Stillinger-Weber (force field) gives 4H-zinc sulphide ((0001) biaxial strain, ε = +0.5%) a ΔE vs. the undeformed cell of 0.296 meV per atom and an average in-plane normal stress (+ tensile, − compressive) of 0.475 GPa.

GGA-PBEsol gives tetragonal silicon dioxide (SiO2) (I4_1/amd, #141) (-2.4% uniaxial deformation along [100]) a mean atomic volume of 8.5 Å³ per atom. Experiment gives unstrained SiO2 (P3221) a volume of 12.58 Å³/atom (298 K, diffraction).

GGA-PBEsol gives half-Heusler PtHfGe a mean atomic volume of 19.0 Å³ per atom.

GGA-PBE gives trigonal europium digermanide (EuGe2) (P-3m1, #164) a magnetic moment of 2.30 μ_B/atom.

GGA-PBE gives monoclinic ScInTe3 (Cc, #9) (remark: doubtful) an electron effective mass of 0.56 m0.

GGA-PBEsol predicts that rhombohedral ZnHgSeTe (R3m, #160) ((10-10) biaxial strain, ε = -2%) (remark: without LO-TO splitting) has a highest phonon wavenumber at q = 0 (without LO–TO splitting) of 184 cm⁻¹.

GGA-PBE predicts that trigonal AlMoTiC (P-3m1, #164) ((0001) biaxial strain, ε = +3%) has a calculated Eg of 0.00 eV.

r²SCAN gives cubic ZrCd2SiO6 (Fm-3m, #225) (remark: doubtful: it includes the strain energy of another functional's geometry) a formation energy of -2.31 eV atom⁻¹.

PBE+D3(BJ) gives beta-lithium aluminium hydride a mean atomic volume of 8.2 Å³ per atom. Experimentally, LiAlH4 (P21/c) has a volume of 11.47 Å³/atom (diffraction).

PBE+U gives a sheet of MnCdCl4 (+1% in-plane uniaxial strain perpendicular to the shortest lattice vector) a VBM depth below vacuum of 7.26 eV.

PET-OMat-S (machine-learned potential) predicts that rhombohedral MgCdSSe (R3m, #160) has a formation energy of -0.98 eV atom⁻¹.

GGA-PBEsol predicts that hexagonal GaSr6N5 (P6_3/mcm, #193) ((0001) biaxial strain, ε = +1%) has a lattice parameter a of 6.697 Å, a c lattice constant of 12.85 Å, a D_calc of 4.430 g/cm^3, an average nearest-neighbor distance of 2.353 Å, a minimum first-shell coordination distance d_min of Sr of 2.579 Å and a largest Sr–ligand distance in the first coordination shell of 2.622 Å. As measured, unstrained GaSr6N5 (P63/mcm) has a = 6.667, c = 13 Å (173 K, diffraction).

PBE+D3 predicts that Ga3AlP3As (Cm) has a hole eff. mass (directional harmonic avg.) of 0.209 m0.

GGA-PBEsol gives CdZn3Se2Te2 (Pm) (-2.4% biaxial strain in the (001) plane) a mean atomic volume of 25.7 Å³ per atom.

GGA-PBEsol predicts that trigonal Zn2Mg2S3Se (P3m1, #156) has a D_calc of 3.398 g/cm^3, an average nearest-neighbor distance of 2.385 Å, a lattice parameter a of 3.932 Å, a c lattice constant of 12.94 Å and an average Mg-site bond length (4 nearest neighbors) of 2.454 Å.

GGA-PBE predicts that tetragonal Cu2HfSrSb4 (P4mm, #99) (external pressure of 2 GPa) has a lattice parameter a of 4.279 Å, a c lattice constant of 9.981 Å, a D_calc of 8.000 g/cm^3 and an average nearest-neighbor distance of 2.870 Å.

SCAN gives tetragonal Pb2KBr5 (I4/mcm, #140) a hole eff. mass (directional harmonic avg.) of 1.391 m0.

PET-OMat-S (machine-learned potential) predicts that tetragonal PdCo4Fe5 (P4/m, #83) (-0.8% uniaxial deformation along [110]) has a ΔE vs. the undeformed cell of 0.165 meV per atom and a uniaxial tensile stress (negative in compression) of -0.523 GPa.

PET-MAD-S 1.6 (machine-learned potential) gives B3Al2P3As2 (Imm2) a mean atomic volume of 15.7 Å³ per atom.

GGA-PBEsol predicts that orthorhombic nickel(II) oxide (NiO) (Cmcm, #63) has a magnetic moment of 0.00 μ_B/atom.

r²SCAN predicts that trigonal ordered Ga0.5Al0.5As (P3m1, #156) ((0001) biaxial strain, ε = +1.2%) has an out-of-plane strain ε⊥ for the (0001) orientation of -0.444 %.

revPBE gives cubic ReW3 (Pm-3n, #223) an average DOS within approximately ±0.2 eV of the Fermi level of 0.884 states/eV per atom.

MACE-MPA-0 (machine-learned potential) gives cubic Sb2Sn2O7 (Fd-3m, #227) (remark: without LO-TO splitting) a highest phonon wavenumber at q = 0 (without LO–TO splitting) of 693 cm⁻¹.

SevenNet-0 (machine-learned potential) gives cubic scandium mononitride ((001) biaxial strain, ε = +3%) a mean atomic volume of 11.9 Å³ per atom. As measured, unstrained ScN (Fm-3m) has a volume of 10.94 Å³/atom (diffraction).